DFT results

| Crystal | Symmetry | Case | experiment | Theory | Remark | Result |
|---|---|---|---|---|---|---|
| Ca4GdO(BO3)3 | Cm | - | - | r2SCAN0 | - | elastic constant C33 174 GPa; elastic constant C44 31.0 GPa; elastic constant C66 55.7 GPa |
| rock-salt CaO | Fm$\bar{3}$m | - | smallest direct gap = 7.08 eV (assigned to Γ though others put the least direct gap at X, at an unstated temperature) | r2SCANh | - | computed least direct gap 5.48 eV |
| Ta4AlC3 | P63/mmc | - | bulk modulus = 260 GPa | hybrid DFT (HSE06) | - | bulk modulus 254 GPa |
| zircon-type YbVO$_{4}$ | - | - | band gap = 3.79 eV (optical absorption) | HSE06+D3 | - | computed least direct gap 4.62 eV |
| GaV4S8 | F-43m | - | saturation moment per atom = 0.062 μB | AM05 | - | magnetic moment 0.03 μB/atom |
| SeO$_{2}$ | P4$_{2}$/mbc | - | a = 8.35, c = 5.05 Å (tetragonal) | DFT-PBEsol | - | lattice constant a 8.353 Å; lattice constant c 5.081 Å |
| cubic SrF2 | Fm-3m | on the r2SCAN structure | electronic permittivity = 2.07 (on a single crystal) | r2SCAN with independent particles and HSE06's gap | - | electronic permittivity 2.13 |
| Na$_{2}$In$_{2}$GeS$_{6}$ | Cc | - | band gap = 3.17 eV (powder, 298 K, UV-vis diffuse reflectance) | hybrid DFT (HSE06) | - | computed least direct gap 3.45 eV |
| CaMg$_{2}$Bi$_{2}$ | P$\bar{3}$m1 | using the r2SCAN-rVV10 relaxed structure | - | QSGW with the vertex | - | computed least direct gap 1.45 eV |
| RbTi2(PO4)3 | R-3c | - | bulk modulus = 104 GPa (R-3c, single crystal, high-pressure single-crystal XRD) | PBE+D3 | - | bulk modulus 116 GPa |
| rhombohedral Bi$_{2}$Te$_{3}$ | - | - | formation enthalpy = -18.7 kcal/mol (rhombohedral, 298 K) | PET-OMat (a learned potential that was trained on PBE), at its own relaxed structure and not DFT's | - | formation energy -0.23 eV/atom |
| monoclinic ZnAs$_{2}$ | - | geometry optimized with r2SCAN | band gap = 1.05 eV (monoclinic, exciton optical spectroscopy) | B3LYP | - | computed least direct gap 1.27 eV |
| B2 NiGa | Pm$\bar{3}$m | - | a = 2.896 Å | r2SCAN+rVV10 | - | lattice constant a 2.868 Å |
| cotunnite (PbCl2) | Pnma | on the r2SCAN+rVV10 structure | band gap = 4.86 eV (orthorhombic, 5 K, from n=1 and n=2 excitons, assumed hydrogenic, exciton series) | PBE0 | - | computed least direct gap 5.66 eV |
| CdO | Fm$\bar{3}$m | - | zone-centre LO phonon = 527 cm⁻¹ (cubic) | AM05 | the same as without the splitting, since it is a metal in AM05 | highest phonon at Γ with LO-TO splitting 246 cm⁻¹ |
| Fe$_{2}$B$_{2}$O$_{5}$ | P$\bar{1}$ | - | band gap = 3.6 eV (absorption edge from diffuse reflectance) | rVV10 | - | computed least direct gap 0.42 eV |
| perovskite NaOsO$_{3}$ | - | - | - | rVV10 | - | elastic constant C33 246 GPa; elastic constant C44 63.6 GPa; elastic constant C66 69.4 GPa |
| Zn$_{2}$Mo$_{3}$O$_{8}$ | P6$_{3}$mc | - | band gap = 1.75 eV (polar hexagonal A2Mo3O8 (kamiokite type), single crystal, optical transmittance) | r2SCANh | - | computed band gap 2.72 eV |
| TlBiTe$_{2}$ | R$\bar{3}$m | using the r2SCAN-rVV10 relaxed structure | - | LC-ωPBE | - | computed band gap 4.11 eV |
| inverse spinel CuFe2O4 | Imma | - | - | DFT-PBE | - | spin moment of Cu 0.47 μB; spin moment of Fe 3.48 μB |
| rock-salt KBr | Fm-3m | - | KBr (Fm-3m): highest zone-centre phonon = 115 cm⁻¹ (film, far-infrared transmission) | PET-MAD, harmonic, on a structure that the potential relaxed and DFT didn't | without LO-TO splitting | highest zone-center phonon 115 cm-1 |
| NaI | Fm$\bar{3}$m | - | refractive index = 1.85 (298 K, Tl-activated) | r2SCAN+rVV10 | of the electrons alone, at long wavelengths | refractive index 1.79; birefringence 0.000 |
| bixbyite Gd$_{2}$O$_{3}$ | - | - | Gd2O3 (C2/m): optical gap = 5.1 eV (roughly, at an unstated temperature, by electron energy-loss spectroscopy, on a thinned polycrystal) | HSE06+D3 | - | computed least direct gap 5.27 eV |
| Mg$_{2}$GeSe$_{4}$ | Pnma | - | - | MS2 | - | volume 23.8 Å³/atom |